Calculated properties

## Gd2MoO6 (C2/c, no. 15)
r2SCAN results
energy cost of the most favourable interchange of two atoms of different species: 2.42 eV

## MoTe2 (Pmn21), no spin
r2SCAN+D4 results
ΔH_f: -0.30 eV per atom
expt.: MoTe2 (P21/m): formation enthalpy -84 kJ/mol (powder, 298.15 K, quoted from O'Hare and Hope)

## Mn3Fe2Ge3 (P63/mcm, no. 193)
r2SCAN results
computed E_g: 0.00 eV

## Nb2CH2 (P-3m1, no. 164)
PBEsol results
net magnetization: 0.00 μB per atom

## (211)-oriented AcZn surface (Pm-3m, no. 221)
r2SCAN results
specific surface energy: 0.84 J/m²

## HgC2NH8Br3 (P21/m, no. 11)
r2SCAN+rVV10 results
shear modulus μ: 5 GPa
modulus of elasticity: 14 GPa

## TeSe4 (Cc, no. 9)
r2SCAN+D4 results
barrier height for layer gliding: 3.26 meV/Å²
interlayer slip barrier (harder-to-shear interface if there are two): 3.26 meV/Å²

## HgPt2Se3 (P-3m1, no. 164)
HSE06 results
computed E_g: 0.00 eV

## Co3B (Pnma), (101) surface
r2SCAN results
work function φ: 4.48 eV

## Pb2ZrTiO6 (I4mm, no. 107)
HSE06 results
computed direct band gap: 3.87 eV

## (110)-oriented rutile SnO2 surface (P42/mnm, no. 136)
r2SCAN+rVV10 results
ionisation potential from a semi-local functional: 8.29 eV
semi-local DFT electron affinity (EA): 6.47 eV
expt.: SnO2 (P42/mnm): ionisation energy 8.6 eV, electron affinity 4.8 eV

## (151)-oriented Au3Pb2 surface (Fdd2, no. 43)
r2SCAN+rVV10 results
specific surface energy: 0.81 J/m²

## ScTiGe4 (Amm2)
the RPA on formation and cohesion (on r2SCAN's orbitals) results
RPA cohesive energy: 4.46 eV per atom

## (201)-oriented Hf2Ir surface (Pnma, no. 62)
r2SCAN results
work function φ: 3.43 eV

## (001)-oriented Ca2CrO4 surface (Pbca, no. 61)
r2SCAN+U results
ionization potential: 3.84 eV

## Al8Ge7SiO28 (P1, no. 1)
HSE06 results
mean atomic volume: 11.4 Å3/atom

## CsZnP (P63/mmc)
HSE06 results
computed E_g: 1.10 eV

## CuV2O6 (P-1)
HSE06 results
remark: the magnetic order is undecided
largest atom-resolved magnetic moment: 0.76 Bohr magnetons
magnetization: 0.10 T
expt.: ordered moment 0.72 μB (for Cu, assuming one of two possible magnetic structures, extrapolated to 0 K, by neutron diffraction, on a powder)

## FeNi12Sn3 (P4/mmm, no. 123)
r2SCAN results
remark: the magnetic order is undecided
largest atom-resolved magnetic moment: 3.24 Bohr magnetons
magnetization: 0.37 T
magnitude of the spin polarisation P at the Fermi energy: 33 %
lowest energy among non-FM spin configurations, referenced to FM: 1 meV per magnetic atom

## Ti3P-type Nb3Si
r2SCAN, with faces that a learned potential relaxed and DFT didn't results
nanoparticle formation energy ΔE_f at a size of 5 nm, using slab models relaxed only with a machine-learned interatomic potential: -0.120 eV per atom

## hcp Sc (P63/mmc), (0001) surface
r2SCAN results
r2SCAN molecular adsorption energy of H2O: -0.74 eV

## (011)-oriented Ti4CuN2 surface (Cmcm, no. 63)
r2SCAN results
specific surface energy: 2.33 J/m²

## Sc2Te (C2/m, no. 12)
r2SCAN+rVV10 results
ΔH_f: -0.86 eV per atom

## MgNiIn4 (I4/mcm), (103) surface, no spin
r2SCAN results
specific surface energy: 0.64 J/m²

## Sc2AsS (R-3m, no. 166)
r2SCAN results
specific surface energy of the easiest face in its most favourable termination: 0.68 J/m²
work function Φ for the most stable facet and termination: 3.21 eV

## Zn5Te4Se (P3m1, no. 156)
r2SCAN+rVV10 results
remark: another defect is cheaper
energy cost of the most favourable interchange of two atoms of different species: 4.23 eV

## Tm7ScTa8C16 (P-1)
r2SCAN results
shear modulus μ: 178 GPa
modulus of elasticity: 425 GPa

## CsMgScTe3 (Cmcm, no. 63)
r2SCAN+rVV10 results
shear modulus μ: 16 GPa
modulus of elasticity: 39 GPa

## CoZn3 (I4/mmm, no. 139)
r2SCAN results
calculated density: 8.51 g/cm³

## BaNiF4 (Cmc21)
r2SCAN+U results
shear modulus μ: 30 GPa
modulus of elasticity: 79 GPa

## Ca6GeO8 (Fm-3m)
r2SCAN results
shear modulus μ: 76 GPa
modulus of elasticity: 186 GPa

## Ni5Si (P4/mmm), (113) surface
r2SCAN results
specific surface energy: 2.01 J/m²